Computed values

| formula | space group | system | method | result | experiment |
|---|---|---|---|---|---|
| OsGe | No. 198 | -0.8% biaxial strain in the (111) plane | PET-OMAD-S+D3(BJ) (machine-learned potential) | energy relative to the unstrained cell 2.236 meV/atom; mean in-plane stress, positive in tension -3.139 GPa | - |
| YGa2InN4 | No. 111 | - | DFT (PBEsol) | lowest optical phonon at the zone centre (negative if imaginary) 128.2 cm⁻¹; mean electronic relative permittivity 7.286 | - |
| SiGe3 | P3m1 | +3% biaxial strain in the (0001) plane | DFT (PBEsol) | lattice constant a 4.066 Å; lattice constant c 19.37 Å; density 4.419 g/cm³; mean distance to the nearest neighbour 2.447 Å; shortest distance from Ge to its first shell of neighbours 2.419 Å; longest distance from Ge to its first shell of neighbours 2.485 Å | - |
| Sr2HfPbO6 | C2/m | - | r2SCAN meta-GGA | volume 14.2 Å³/atom | - |
| demicheleite-(I) (bismuth sulfide iodide) | - | +1.5% uniaxial strain along [010] | PBE+D3(BJ) | longest distance from I to its first shell of neighbours 3.221 Å; mean transverse strain -0.636 % | - |
| GeSi2O6 | No. 21 | at 3 GPa | rigid-ion Morse (force field) | volume 14.6 Å³/atom | - |
| K2Bi2Fe2O7 | P-3m1 | - | r2SCAN meta-GGA | largest spin moment on one atom 3.950 μB | - |
| InAlO3 | No. 161 | - | MACE-MPA-0 (machine-learned potential) | shear modulus (Hill average) 91.25 GPa; Young's modulus (Hill average) 231.6 GPa; elastic constant C11 344.3 GPa; elastic constant C12 148.3 GPa; elastic constant C13 84.71 GPa; elastic constant C33 231.5 GPa | - |
| wurtzite gallium(III) phosphide | - | +1.6% uniaxial strain along [11-20] | DFT-LDA | theoretical smallest direct gap 1.089 eV | GaP (P63mc): band gap = 2.19 eV (nanostructure, film, 10 K, photoluminescence excitation) |
| Fe2Pt | No. 164 | - | DFT (PBE) | formation energy -0.01 eV/atom | - |
| Ga4Sr | No. 139 | - | DFT (PBE) | density of states within about 0.2 eV of the Fermi level 0.212 states/eV per atom | - |
| Cu2Au3Pd2Si3 | No. 10 | -1.6% uniaxial strain along [010] | DFT (PBEsol) | lattice constant a 5.893 Å; lattice constant b 2.792 Å; lattice constant c 9.507 Å; density 11.13 g/cm³; mean distance to the nearest neighbour 2.461 Å; shortest distance from Cu to its first shell of neighbours 2.374 Å | - |